Computed values

## rock-salt ZrN [Fm-3m], +2% uniaxial strain along [110]
PET-OMAD-S (machine-learned potential) results
cell volume per atom: 12 Å3/atom
expt.: unstrained ZrN (Fm-3m): volume = 11.99 Å³/atom (diffraction)

## HfCrTiN3 [Imm2]
SevenNet-0 (machine-learned potential) results
bulk elastic modulus: 261 GPa

## Rb2PbSeSO6 [R-3m]
LAK results
calculated energy band gap: 3.8 eV

## B2 WMo [Pm-3m]
SCAN results
remark: doubtful
E − E(Cmmm): -31.78 meV/atom

## ordered Ga0.5Al0.5N [R3m], R3m chemical order, 12% hetero-pairs
DFT (PBEsol) results
total energy with respect to the R3m configuration with 38% unlike-atom pairs: 0.892 meV/atom

## tetragonal Ruddlesden-Popper Sr3Hf2O7
DFT (LDA) results
remark: doubtful: it includes the strain energy of another functional's geometry
E_form: -3.6 eV per atom

## Cs2TlBiF6 [Fm-3m]
DFT (LDA) results
remark: doubtful: it includes the strain energy of another functional's geometry
E_form: -2.5 eV per atom

## MgCu2N2 [P-3m1]
PET-OMAD-S (machine-learned potential) results
lowest optical phonon frequency at Γ (imaginary shown as negative): 127.9 cm⁻¹

## PbRu3O8 [C2/m]
GFN1-xTB (tight binding) results
remark: without LO-TO splitting
highest Γ-point phonon frequency: 633 cm⁻¹

## NiPdSi2 [P2_1/m]
DFT (PBEsol) results
DOS within ~0.2 eV of E_F: 0.324 states/eV per atom

## AlBN2 [Pmc2_1], +1% strain applied along the [100] axis
CHGNet 0.3.0+D3(BJ) (machine-learned potential) results
cell volume per atom: 8 Å3/atom

## α-MoSi2
DFT (PBEsol) results
cell length a: 3.190 Å
lattice constant c: 7.821 Å
ρ: 6.347 g/cm3
mean nearest-neighbour (NN) spacing: 2.586 Å
expt.: a = 3.2, c = 7.861 Å (tetragonal CaC2 type), density = 6.24 g/cm³ (tetragonal, X-ray density)